Calculated properties

Task: estimate the r2SCAN+rVV10 result for rhombohedral Li3SbS3 in R3c.
Answer: ρ_calc 2.90 g/cm^3, energy above the convex hull of competing phases 17 meV per atom and cohesive energy per atom 3.50 eV per atom

Task: estimate the PBEsol, harmonic result for rhombohedral NaSm(CO3)2 in R-3.
Answer: lowest Γ-point optical phonon frequency (PBEsol, negative if imaginary) 58 cm⁻¹, highest zone-centre vibrational frequency in PBEsol neglecting LO–TO splitting 1424 cm⁻¹, lowest cell-doubling zone-boundary phonon frequency from PBEsol (imaginary frequencies given as negative) -42 cm⁻¹, largest imaginary phonon frequency from PBEsol (shown as negative, 0 if none) -42 cm⁻¹ and highest phonon frequency calculated with PBEsol 1540 cm⁻¹

Task: estimate the HSE result for monoclinic KH2ClF6 in C2/m.
Answer: computed smallest direct band-gap energy Eg,dir 5.95 eV, ρ_calc 1.74 g/cm^3 and energy above the convex hull of competing phases 54 meV per atom

Q: What does r²SCAN give for monoclinic MgI2O4F4 in C2/m?
A: The computed bandgap is 4.53 eV.

Task: estimate the r²SCAN result for orthorhombic LaNiIn4 in Cmcm.
Answer: frequency of the highest optical mode at q = 0 neglecting LO–TO splitting 216 cm⁻¹, min. optical phonon freq. 55 cm⁻¹ and frequency of La vibrating in phase with its periodic images 99 cm⁻¹

Q: What does r²SCAN give for Tl2DyCuTe3 in R3m?
A: The atomic volume is 31.9 A^3/atom.

Q: What does GGA-PBEsol give for tetragonal ZrGa in I4_1/amd?
A: The ωln is 17.1 meV and the product λ⟨ω²⟩ of EPC constant and mean square phonon frequency is 94 meV².

Task: estimate the anisotropic Eliashberg theory in r2SCAN result for RuBe3 in P63/mmc.
Answer: Tc within anisotropic Migdal-Eliashberg theory at the r2SCAN level 6.2 K

Task: estimate the r²SCAN result for monoclinic YSeCl in P2_1/m.
Answer: electronic part of the relative permittivity (εel) 4.09

Q: What does r²SCAN give for tetragonal ScTiH3 in P4/nmm?
A: The atomic volume is 9.3 A^3/atom.

Task: estimate the r²SCAN result for tetragonal LaAgSn2 in P4/mmm.
Answer: smallest principal plasma frequency 4.92 eV, plasma frequency maximized over polarization directions 5.25 eV, rms group velocity of electrons at the Fermi energy 7.70 10⁵ m/s, ρλ product 15.7 10⁻¹⁶ Ω m², ρλ along the best axis 14.3 10⁻¹⁶ Ω m² and resistivity–mean free path product along the least favorable axis 16.5 10⁻¹⁶ Ω m²

Q: What does r2SCAN, for the best-conducting or the mean polarisation give for tetragonal NiPt2Zn3Sn3 in I-4m2 (remark: above a zero of ε1 at 2.67 eV that is too damped to count)?
A: The lowest plasmon resonance energy (max-conductivity or avg. polarization) is 14.77 eV.

Task: estimate the r2SCAN+rVV10 result for monoclinic Cd(NO3)Br in P2_1.
Answer: formation energy -0.70 eV per atom

Q: What does r2SCAN+rVV10 give for tetragonal NaLiTe in P4/nmm?
A: The B0 is 26 GPa.

Task: estimate the HSE result for orthorhombic ZrTiO4 in Pca2_1.
Answer: computed smallest direct band-gap energy Eg,dir 4.64 eV
In experiments on ZrTiO4 (alloy, Pbcn), the band gap is 3.65 eV (diffuse reflectance at room temperature).

Task: estimate the r2SCAN+rVV10 result for Pb4CdTe5 in I4/m.
Answer: formation energy -0.46 eV per atom

Task: estimate the r²SCAN result for hexagonal NaBaTl7 in P-6m2 (wavelength: 633, thickness: 10).
Answer: CIELAB b* 0.00, C* 1, solar absorptance αs (flat surface) 27 %, daylight transmittance at a film thickness of 10 nm 19 %, width of the energy window where the principal components of Re ε differ in sign 0.00 eV and reflectance contrast between polarisations at 633 nm 5 points

Q: What does r2SCAN+rVV10 give for trigonal MgGa2S4 in P-3m1?
A: The formation energy is -1.08 eV per atom.

Q: What does r2SCAN+U give for tetragonal Li2CuUO4 in I-4m2?
A: The ρ_calc is 7.38 g/cm^3.

Task: estimate the GGA-PBEsol result for cubic SrSb2 in Fd-3m.
Answer: formation energy -0.48 eV per atom

Q: What does GGA-PBEsol give for cubic ReGa4 in Im-3m?
A: The electrical resistivity due to phonon scattering at 300 K along the least resistive direction is 54.88 μΩ-cm, the resistivity anisotropy ρ_max/ρ_min is 1.00, the phonon-limited electrical resistivity at 77 K from the Ziman formula is 10.65 μΩ-cm, the temperature coefficient of resistivity (TCR) due to electron-phonon scattering at 300 K is 0.35 % per K, the Drude relaxation time at 300 K is 5.5 fs and the ħω_p (PBEsol) is 4.02 eV.

Task: estimate the r2SCAN+rVV10 with independent particles and HSE06's gap result for rhombohedral In4Se3S in R3m.
Answer: electronic contribution to the relative permittivity at the independent-particle level 7.32, variation of the optical absorption onset with polarisation 1.21 eV, maximum theoretical power conversion efficiency (PCE) of a solar absorber layer 500 nm thick 27.7 % and absorption coefficient at 589 nm 2.49 per μm

Task: estimate the r²SCAN result for tetragonal Na2CaHg in P4mm.
Answer: ρ_calc 3.72 g/cm^3, energy above the convex hull of competing phases 32 meV per atom, cohesive energy per atom 1.44 eV per atom and electronic density of states at the Fermi level N(EF) 0.52 per eV per atom

Q: What does DD-RSH-CAM with spin-orbit coupling give for orthorhombic PbI2 in Pnnm?
A: The computed bandgap is 2.32 eV.
In the lab, PbI2 (hexagonal, P-3m1) shows a band gap of 2.3 eV (300 K, direct).

Q: What does r²SCAN give for rhombohedral CsBOS in R3m?
A: The electronic part of the relative permittivity (εel) is 2.86.

Q: What does HSE06+D3 give for orthorhombic ScHIBr in Cmc2_1?
A: The net spin moment is 0.00 μ_B/atom.

Q: What does a relaxation time of 10 fs in r2SCAN with spin-orbit coupling give for orthorhombic Hg3TeS2 in Imm2 (temperature: 300, doping: 20)?
A: The peak thermoelectric power factor (PF) for electrons at 300 K with a constant relaxation time of 10 fs is 1.6 μW/(cm K²) and the peak thermoelectric power factor (PF) for holes at 300 K with a constant relaxation time of 10 fs is 7.8 μW/(cm K²).

Q: What does r²SCAN give for cubic TlSbSe2 in Fd-3m?
A: The net spin moment is 0.00 μ_B/atom.

Q: What does HSE give for orthorhombic K2CO2(CO3) in Amm2?
A: The computed smallest direct band-gap energy Eg,dir is 4.25 eV.

Task: estimate the r2SCAN+rVV10, from the optical spectrum result for hexagonal ScAuSi in P-6m2.
Answer: free-carrier plasma frequency ωp 1.52 eV

Task: estimate the r2SCAN, for the best-conducting or the mean polarisation result for trigonal Rb3BrF in P3m1.
Answer: photon energy at which the interband ε2 reaches 1 for the best-conducting or the mean polarization 6.68 eV and lowest plasmon resonance energy (max-conductivity or avg. polarization) 1.65 eV

Task: estimate the a learned potential, which relaxed it where DFT didn't result for hexagonal YSc2S3 in P6_3/mmc.
Answer: MLIP equilibrium volume V0 18.46 A^3/atom, formation energy after relaxation with a machine-learned potential only -2.135 eV per atom and energy above the convex hull after relaxation with a machine-learned potential alone 25 meV per atom